Simulation summary

crystal & symmetry & system & method & remark & result & measured \\
\hline
SnNbSr2O6 & P4/mmm & - & MACE-MPA-0 (machine-learned potential) & - & bulk modulus 132 GPa & - \\
KCl & - & - & HSEsol & - & calculated smallest direct gap 6.483 eV & band gap 8.5 eV \\
S & P3121 & - & PBE+D3(BJ) & - & elastic constant C33 123.9 GPa; elastic constant C44 11.72 GPa; Poisson's ratio (Hill average) 0.259 & S (amorphous, glassy): Poisson's ratio 0.379 (273 K) \\
Sn2CSi & P3m1 & - & LDA & doubtful: it includes the strain energy of another functional's geometry & formation energy 0.52 eV per atom & - \\
FeKTe2 & C2/c & biaxially strained by +3% in the (010) plane & GGA-PBE & - & volume 35.1 Å³ per atom & - \\
CuCo7Nb4 & P2/m & ε_[001] = +0.5%, uniaxial & GGA-PBEsol & - & density of states within about 0.4 eV of the Fermi level 1.456 states/eV per atom; energy relative to the unstrained cell 0.296 meV/atom; uniaxial stress, positive in tension 1.330 GPa & - \\
Ge2BiGaTe5 & P3m1 & - & SCAN & doubtful: it includes the strain energy of another functional's geometry & formation energy -0.08 eV per atom & - \\
Ru3Ta3Nb2 & R-3m & external pressure of 12 GPa & BLYP & - & density of states within about 0.2 eV of the Fermi level 1.035 states/eV per atom & - \\
ReNbS4 & P-6m2 & - & PBE+D3(BJ) & - & density 6.357 g/cm³; mean distance to the nearest neighbour 2.425 Å; lattice constant a 3.255 Å; lattice constant c 11.59 Å; mean distance from the Nb site to its 6 nearest neighbours 2.455 Å & - \\
MoCrO6 & - & 2D sheet & GGA-PBE & doubtful & ionization energy 8.34 eV & - \\
t-ZrO2 & - & ε_[110] = +2%, uniaxial & GGA-PBEsol & - & energy relative to the unstrained cell 5.546 meV/atom; uniaxial stress, positive in tension 8.300 GPa & - \\
Ti3ZrO8 & Cmmm & sheared by +1.5% between the [100] and [010] axes & SevenNet-l3i5 (machine-learned potential) & without LO-TO splitting & highest zone-center phonon 756 cm⁻¹ & - \\